formula; space group; system; method; calculated band gap [eV]; lab value
CPRu2Tb; Cmcm; -; DFT-PBEsol; 0.00; -
WMoSe3Te; P-3m1; -; hybrid DFT (HSE06); 1.21; -
Ti4FeAu; P4/mmm; -; DFT-PBEsol; 0.00; -
delafossite ScCuO2; R-3m; +4.5% biaxial strain in the (11-20) plane, other dimensions held; TASK; 2.71; unstrained ScCuO2 (3-layer polytype, R-3m): optical gap = 3.88 eV (powder, UV-vis absorption spectra)